Formula & Space group & Case & measured & Method & Remark & Result \\
\hline
Hg$_3$Cd$_3$S$_5$Se & P3m1, no. 156 & - & - & Stillinger-Weber (force field) & - & bulk modulus B$_0$ 62 GPa \\
CuBrI & P$\bar{4}$m2, no. 115 & - & - & DFT (LDA) & - & DOS within ~0.2 eV of E$_F$ 0.980 states/eV per atom; modulus of rigidity (Hill average) 8.51 GPa; Young's modulus (Voigt–Reuss–Hill average) 23.32 GPa; elastic stiffness coefficient c$_{11}$ 44.52 GPa; elastic stiffness coefficient c$_{12}$ 22.89 GPa; elastic stiffness coefficient c$_{13}$ 24.77 GPa \\
orthorhombic MgGeN2 & Pna21 & - & MgGeN2 (Pna21): band gap = 4.28 eV (film, optical transmittance) & LAK & - & calculated lowest direct bandgap 3.518 eV \\
TiWRu2 & P4/mmm & - & - & DFT (PBEsol) & doubtful: it includes the strain energy of another functional's geometry & E$_{form}$ -0.3 eV atom⁻¹ \\
ZrPbS$_3$ & R3m, no. 160 & - & - & rev-vdW-DF2 & doubtful & DOS within ~0.2 eV of E$_F$ 0.109 states/eV per atom \\
Pt$_2$TiS$_2$Se$_4$ & - & 2D sheet, uniaxial Δa/a$_0$ = +2% at fixed transverse dimensions, with a the shortest lattice vector & - & DFT (PBEsol) & - & directionally averaged hole effective mass (harmonic mean) 0.416 m₀; strain energy E$_s$ 3.242 meV per atom; uniaxial membrane stress (negative in compression) 1.509 N/m \\
PtCo & Pm$\bar{3}$m, no. 221 & - & PtCo (L1_0, P4/mmm): saturation moment per atom = 0.95 μB (sample only partially ordered, neutron diffraction) & DFT (PBE) & - & magnetic moment 1.2 μB per atom \\
WMoS4 & P-3m1 & +0.5% biaxial strain in the (0001) plane & - & GFN1-xTB (tight binding) & - & cell volume per atom 17 Å3/atom \\
willemite-II trisilicon tetranitride & - & - & Si3N4 (β, P63): formation enthalpy = -827.8 kJ/mol & rev-vdW-DF2 & doubtful: it includes the strain energy of another functional's geometry & E$_{form}$ -1.1 eV atom⁻¹ \\
zinc-blende InAs & F-43m & +1% biaxial strain in the (110) plane & - & SevenNet-l3i5 (machine-learned potential) & - & strain energy E$_s$ 1.593 meV per atom; average of the two in-plane principal stresses (tension taken as positive) 0.860 GPa \\
Ge$_3$Si$_3$N$_8$ & R3, no. 146 & - & - & DFT (PBEsol) & - & unit-cell edge length a 9.409 Å; c-axis length 5.778 Å; theoretical density 4.658 g cm⁻³; avg. NN distance r$_{NN}$ 1.771 Å; minimum first-shell coordination distance d$_{min}$ of N 1.738 Å; d$_{max}$ from N to its first coordination shell 1.867 Å \\
MoTiN$_2$ & P$\bar{3}$m1, no. 164 & - & - & DFT (PBEsol) & - & cell volume per atom 10 Å3/atom \\